LDA predicts that the (100) surface of LaPd2Sb2 in P4/nmm (9.2 Å film) has a computed band gap of 0.00 eV. In experiments on bulk LaPd2Sb2 (P4/nmm), the band gap is 0 eV (a metal, no gap).
rev-vdW-DF2 gives Sb$_{\mathrm{Ge}}^{0}$ in GeBiSbS$_4$ in R3m (28-atom cell) a computed widest gap near the Fermi level of 0.272 eV and a computed gap between filled and empty levels of 0.000 eV.
TPSS gives Sn$_{\mathrm{In}}$ (next to 4 P) in In$_2$Al$_3$P$_4$As in R3m (1 in 8) (remark: doubtful: it includes the strain energy of another functional's geometry) a substitution energy of 1.14 eV.
MACE-MPA-0 (machine-learned potential) predicts that Si$_{\mathrm{Ge}}^{0}$ (site 5 of 6) in Ge$_5$Si in R3 (24-atom cell, Ge-rich) has a defect formation energy of 0.05 eV.
PBEsol predicts that Zr$_{\mathrm{Hf}}$ (site 2 of 3) in HfTaCN in P1 (1 in 6) has a substitution energy of 0.02 eV.
PBE gives the ScAu$_2$ (001) surface in I4/mmm (8.8 Å film) a surface energy of 1.38 J/m².
PBEsol gives the (110) surface of VPtSi in F-43m (4.1 Å film) a mean distance to the nearest neighbour of 2.391 Å, a distance between the film's outermost nuclei of 2.030 Å and a shortest distance between two atoms of 2.373 Å.
PBE predicts that the Ta$_3$Ti (110) surface in Fm$\bar{3}$m (9.3 Å film) has a surface energy of 2.17 J/m².
LDA predicts that H$_{\mathrm{i}}^{0}$ in PbSnSe$_2$ in P4/nmm (32-atom cell, from the pure elements) (remark: doubtful) has a defect formation energy of 0.96 eV.
r2SCAN predicts that the α-quartz SiO$_2$ (0001) surface in P3$_2$21 (9.1 Å film) has an ionization potential of 8.71 eV. Measurements on SiO2 (amorphous) find an ionisation energy of 9.4 eV.
r2SCAN predicts that Ga$_{\mathrm{As}}^{0}$ (site 2 of 6) in In$_3$GaAl$_2$As$_6$ in P3m1 (36-atom cell) (remark: doubtful: the moment doesn't fit the electron count, so bands are partly filled on this k-mesh) has a net spin moment of the cell of 0.667 μB and a largest spin moment on one atom of 0.108 μB.
SCAN predicts that V$_{\mathrm{Li}}^{0}$ in LiFeAs in P4/nmm (24-atom cell, from the pure elements) (remark: doubtful: it includes the strain energy of another functional's geometry) has a defect formation energy of 0.91 eV.
PBE predicts that ScAl$_3$ in P4/mmm (under -1.5% of biaxial strain in the (001) plane) has a density of states within about 0.4 eV of the Fermi level of 0.327 states/eV per atom.
PET-MAD-S 1.6+D3(BJ) (machine-learned potential) predicts that Bi$_2$Sb$_2$Se$_3$Te$_3$ in Pm (remark: without LO-TO splitting) has a top optical phonon of 184 cm⁻¹.
r2SCAN gives Se$_{\mathrm{S}}$ in TaSnS$_2$ in P6$_3$/mmc (1 in 16) a lattice constant a of 3.335 Å, a lattice constant c of 17.63 Å, a mean distance from the doped site to its 3 nearest neighbours of 2.579 Å and a change in volume per atom of 0.769 %.
rVV10 predicts that Zn$_{\mathrm{Fe}}$ (next to 8 Fe) in Fe$_7$Co in Im$\bar{3}$m (14.3% Zn) has a density of states within about 0.4 eV of the Fermi level of 0.725 states/eV per atom, a spin polarisation near the Fermi level of -20.09 %, a net spin moment of the cell of 16.41 μB and a largest spin moment on one atom of 2.514 μB.
PBEsol gives V$_{\mathrm{Ga}}^{0}$ in Zr$_2$GaBiTe$_2$ in P$\bar{4}$m2 (24-atom cell, from the pure elements) a defect formation energy of 0.65 eV.
r2SCAN predicts that V$_{\mathrm{Si}}^{0}$ (next to 1 Ge and 3 Sn) in Si$_4$Ge$_3$Sn in P3m1 (32-atom cell) has a density of states within about 0.4 eV of the Fermi level of 0.143 states/eV per atom.
PBE predicts that the InGaPAs (11$\bar{2}$0) surface in R3m (8.3 Å film) has a mean distance to the nearest neighbour of 2.481 Å, a distance between the film's outermost nuclei of 7.202 Å and a shortest distance between two atoms of 2.366 Å.
PET-OMAD-S (machine-learned potential) gives the Si$_2$GeN$_4$ (010) surface in P2$_1$/m (5.9 Å film) a surface energy of 2.48 J/m².
LDA predicts that CsCl-type MgAu has a density of states within about 0.4 eV of the Fermi level of 0.281 states/eV per atom.
revPBE gives CdInGaSe4 in I-4 a bulk modulus of 27 GPa.
PBE gives the (010) surface of TaVO5 in P21/m (3.7 Å film) an electron affinity of 5.00 eV.
PBEsol predicts that the (11-20) surface of B2PSb in P3m1 (8.7 Å film) has an ionization potential of 4.91 eV.